First-principles data

Compound  Space group  System  Theory  Volume [Å³/atom]  observed
Mo15Co  Pm-3m  -0.75% uniaxial strain along [111]  EAM (force field)  15.4  -
In<sub>3</sub>GaAl<sub>4</sub>SbAs<sub>7</sub>  Pm, No. 6  -  HSE06 hybrid DFT  25.6  -
AgAu<sub>5</sub>In<sub>4</sub>Sb<sub>4</sub>  P-1, No. 2  at a pressure of 6 GPa  DFT (PBEsol)  21.7  -
InAl<sub>7</sub>N<sub>2</sub>P<sub>6</sub>  Pmm2, No. 25  -  r2SCAN meta-GGA  18.1  -
carbon diselenide  Pa-3, No. 205  at a pressure of 3 GPa  HSE06+D3  24.9  -
FeSi-type RuGe  -  uniaxial strain ε = +1.5% along [001]  r2SCAN+rVV10  14.3  -
Sc2GeS  P3m1  -  r2SCAN meta-GGA  19.6  -
C<sub>5</sub>H<sub>4</sub>N<sub>2</sub>O<sub>3</sub>S<sub>2</sub>  P-1, No. 2  at a pressure of 1.5 GPa  r2SCAN+D3(BJ)  10.1  C5H4N2O3S2 (P-1) at ambient pressure: volume = 11.38 Å³/atom (293 K, diffraction)